Within r²SCAN+SOC, the (100) surface of LaHf2Ir2 (I4/mmm) (4.5 Å film) is found to have a density of states within about 0.2 eV of the Fermi energy of 1.001 states/eV per atom. Within OFR2, Sn replacing As (site 3 of 6) in In2GaAs3 (Pm) (1 in 12) (remark: doubtful: it includes the strain energy of another functional's geometry) is found to have a substitution energy of 1.47 eV. A neutral missing O atom in calcium tungsten oxide (CaWO4) (C2/c) (24-atom cell) was studied in r²SCAN, where its average outward breathing displacement of the defect's nearest neighbours equals 0.028 Å and its largest displacement of a host atom equals 0.163 Å. Within r²SCAN, Rb2PdBr4Cl2 (I4/mmm) is found to have a formation energy per atom of -1.32 eV atom⁻¹. Within PBEsol, the (100) surface of TiPt3 (I4/mmm) (7.8 Å film) is found to have an electron work function of 4.92 eV. In experiments on TiPt3 (Pm-3m), the work function is 5.02 eV (single crystal, (111) face, ultraviolet photoelectron spectroscopy). Within HSE06, TaCo2Te3 (P21/m) is found to have a net spin moment of 0.50 μB/atom. Within r²SCAN+rVV10, Tl replacing Al in 2H-copper(I) aluminate (1 in 18) is found to have a substitution energy of 8.55 eV. Within LDA, CsCl-type YAl(110) surface (5.0 Å film) is found to have a density of states within about 0.2 eV of the Fermi energy of 0.798 states/eV per atom. Within TM, Rh replacing Ti in Ti3Ni4 (R-3) (1 in 12) is found to have a density of states within about 0.4 eV of the Fermi energy of 0.834 states/eV per atom. Cd replacing Al in MnCo2Al (P4/mmm) (1 in 8) was studied in PBEsol, where its a equals 3.980 Å, its lattice parameter c equals 2.855 Å, its average distance from the dopant site to its 8 nearest neighbors equals 2.522 Å and its relative change in mean atomic volume equals 1.590 %. Within PBEsol, AlB4N4As (I-4m2) is found to have a density of states within about 0.4 eV of the Fermi energy of 0.045 states/eV per atom. Within r²SCAN, a neutral O interstitial in ZrTa3C4 (R-3m) (32-atom cell) is found to have a largest displacement of a host atom of 0.213 Å. Ga substituting for Pt in CoPt2Ni9 (P4/mmm) (1 in 8) was studied in PBEsol, where its density of states within about 0.4 eV of the Fermi energy equals 1.407 states/eV per atom, its DOS spin polarization near E_F equals -56.26 %, its net spin magnetisation per cell equals 31.34 Bohr magnetons and its largest local spin magnetic moment μ_spin equals 1.848 Bohr magnetons. AgCuGa4(101) surface (P4/mmm) (6.8 Å film) was studied in EV93, where its density of states within about 0.2 eV of the Fermi energy equals 0.444 states/eV per atom. Within r²SCAN+rVV10, a (100)-oriented surface of lead iron tantalate (Pb2FeTaO6) (I4/m) (5.6 Å film) (remark: not the ground state; doubtful: it includes the strain energy of another functional's geometry) is found to have a surface energy σ of 0.69 J/m^2. Within r²SCAN, Sr3InAlSi2(010) surface (Imm2) (9.5 Å film) is found to have an electron work function of 3.20 eV.